First-principles data

| formula | symmetry | measured | method | V/N [Å³ per atom] |
|---|---|---|---|---|
| Gd₂CdS₄ | Fd3̄m | - | r2SCAN+rVV10 | 25.7 |
| Y₂MgGa₂ | P4/mbm | - | DFT-r2SCAN | 23.3 |
| C₁₅H₁₁FN₂O₃S | P1̄ | - | r2SCAN+rVV10 | 10.0 |
| Ti3Fe20B6 | Fm-3m | - | DFT-r2SCAN | 10.7 |
| Ta₂Cr₃Si | P6₃/mmc | - | DFT-r2SCAN | 13.6 |
| Pd₂GaTe₃ | P3̄m1 | - | r2SCAN+rVV10 | 23.6 |
| YV₂B₆ | P6/mmm | - | DFT-r2SCAN | 9.3 |
| CaMgAuIn | Amm2 | - | DFT-r2SCAN | 23.5 |
| KPdHfF₇ | Pnna | - | DFT-r2SCAN | 14.3 |
| VMn₂CoIr₂Ga₂ | P4̄m2 | - | DFT-r2SCAN | 13.4 |
| VPt₈Zn₂ | C2/m | - | DFT-r2SCAN | 14.8 |
| La₃LuCu₂O₈ | P4mm | - | r2SCAN+U | 13.7 |
| Ce₅Rh₄ | Pnma | volume = 23.33 Å³/atom (diffraction) | DFT-r2SCAN | 23.1 |
| Pb₂PdO₆ | Pnnm | - | DFT-r2SCAN | 13.7 |
| Ti4C3Bi | R-3m | - | DFT-r2SCAN | 13.1 |
| K₂CeMnO₄ | P2/m | - | r2SCAN+U | 15.5 |